1. Li2Ba4Si4O12Te (space group I-42m), (101) surface: r2SCAN surface energy σ 0.64 J m⁻²
2. Ni4In2RhSbO12 (space group R3): r2SCAN+U mass density 6.72 g/cm^3, formation energy with respect to competing phases 68 meV/atom, density of states at the Fermi energy 0.16 per eV per atom
3. copper cobalt indium telluride (Cu4CoIn3Te8) (space group P-4): revTPSS mass density 6.10 g/cm^3, density of states at the Fermi energy 0.21 per eV per atom
4. potassium strontium copper oxide (KSr2CuO3) (space group Pmma): r2SCAN incompressibility 69 GPa
5. intermetallic Ni4Pt3 (space group R3): r2SCAN maximum local magnetic moment 0.94 μ_B, magnetization 0.58 T, magnitude of the spin polarisation P at the Fermi energy 74 %, magnetic energy difference ΔE = E_other − E_FM (lowest-energy other order) 69 meV per magnetic atom
6. Nb2Mo3Ni7P11S2 (space group P3m1): r2SCAN computed energy gap 0.00 eV
7. barium iron oxide (Ba2Fe2O5) (space group P2_1): r2SCAN+U E_f -2.34 eV atom⁻¹
8. tantalum germanide (TaGe2) (space group P6_222): r2SCAN+rVV10 volume per atom 15.9 Å³ per atom [measured: volume 15.79 Å³/atom (diffraction)]